First-principles data

α-Mg3Bi2 in P-3m1 by PBEsol → bulk modulus B 40 GPa [lab value: bulk modulus = 37 GPa (trigonal CaAl2Si2-type, 300 K, equation of state fit to powder XRD)]
ZrTiSi2 in Pmmm, at 16 GPa by LDA (VWN) → N(E) within ~0.2 eV of EF 0.484 states/eV per atom, average Fermi velocity 5.242 10⁵ m/s
Y2Sc5InN8 in C222 by PBEsol → effective mass of electrons 0.23 m₀
Ir₃ZrB₂ in #191 by SevenNet-l3i5 (machine-learned potential) → mean atomic volume 13.2 Å^3/atom
In₂CuAgPt₄ in #123 by PBEsol → computed band gap 0.00 eV
Cu₄CdMgSi₂Se₈ in #6 by HSE06 → computed Eg (direct) 1.837 eV
cubic CaCsCl₃ by MACE-MPA-0 (machine-learned potential) (remark: without LO-TO splitting) → highest-frequency Γ mode without LO–TO splitting 228 1/cm
Al₂MgCGe in #156, at 4.5 GPa by SCAN → N(E) within ~0.2 eV of EF 0.134 states/eV per atom
Nb₄TaN₅ in #8, -3% biaxial strain parallel to (001) by r2SCAN → mean atomic volume 10.4 Å^3/atom
TiZrBa₂O₆ in #38 by HSE06 → computed band gap 4.28 eV [lab value: TiZrBa2O6 (alloy, Pm-3m): band gap = 3.3 eV (diffuse reflectance)]
Mo₄S₃Se₄Te in #6, [010] axis strained uniaxially by -0.5% by LDA → computed Eg (direct) 1.079 eV
GaS, 2D form, lattice parameters set to GaSe values by HSE06@PBE → computed Eg (direct) 2.200 eV
AuCuSn2 in R-3, -1% biaxial strain in the (0001) plane by PET-MAD-S 1.6 (machine-learned potential) → elastic strain energy 1.884 meV/atom, ⟨σ∥⟩ (tension positive) -1.441 GPa
GePN₃ in #38 by PBE (remark: doubtful) → E_form -0.06 eV atom⁻¹
Yb2RbTlS2Se2 in R3m, -3.6% biaxial strain in the (0001) plane by RPBE (remark: 4f levels left out) → computed band gap 0.00 eV
Sc4SiOCl4, sheet by PBEsol (remark: doubtful) → electron work function 4.36 eV
SiGe in Cm, -2% biaxial strain in the (010) plane by Tersoff (force field) → mean atomic volume 20.7 Å^3/atom
GeGa₂Te₄ in #166 by rVV10 → computed band gap 0.00 eV
VSn3S7Se in P3m1, +2% biaxial strain in the (0001) plane, other dimensions held by r2SCAN → N(E) within ~0.4 eV of EF 0.263 states/eV per atom, spin polarization around the Fermi energy 79.80 %, maximum spin magnetic moment on a single atom 1.497 μ_B
HfSnO4 in P-4m2 by HSE06 → computed band gap 3.31 eV
LaCo2Ge2 in I4/mmm by PBEsol → theoretical density 8.098 g cm⁻³, average nearest-neighbor distance ⟨dNN⟩ 2.491 angstrom, lattice constant a 4.001 angstrom, lattice constant c 10.30 angstrom, mean distance d_avg of the 4 nearest atoms from the Co site 2.325 angstrom [lab value: a = 4.11, c = 10.26 Å (powder X-ray diffraction)]
Pb3MgSnS5 in I4mm by PBEsol → lattice constant a 4.095 angstrom, lattice constant c 28.71 angstrom, theoretical density 6.380 g cm⁻³, average nearest-neighbor distance ⟨dNN⟩ 2.697 angstrom
Li₃Ag₂Cl₄Br in #160 by PBEsol → effective mass of electrons 0.50 m₀
L10 FeNi, at 3 GPa by PBEsol → min. optical phonon freq. at Γ (imag. as negative) 217.5 1/cm
ReMoW₂Se₈ in #156, at 4 GPa by PBE → computed band gap 0.00 eV
Ba2NiCrO6 in P4/mmm by CHGNet 0.3.0 (machine-learned potential) (remark: doubtful: it relaxed to a cell whose proportions differ from the given one's by over 8%) → bulk modulus B 100 GPa
GaSc₂N₃ in #164, -2.25% biaxial strain parallel to (0001) by HSE06 → computed Eg (direct) 3.017 eV
Sn4C3Ge in P3m1, +0.75% biaxial strain in the (11-20) plane by PET-MAD-S 1.6 (machine-learned potential) → elastic strain energy 1.262 meV/atom, ⟨σ∥⟩ (tension positive) 1.450 GPa
AlGaO₃ in #155 by PBEsol → mean atomic volume 9.1 Å^3/atom
VCl₂ in #12, -1% biaxial strain parallel to (001) by LDA → effective mass of electrons 1.55 m₀
BiNaO₂ in #15 by MACE-MPA-0 (machine-learned potential) → min. optical phonon freq. at Γ (imag. as negative) 80.71 1/cm
Ni₂PdIrSi₄ in #6 by PET-OMat-S (machine-learned potential) → E_form -0.55 eV atom⁻¹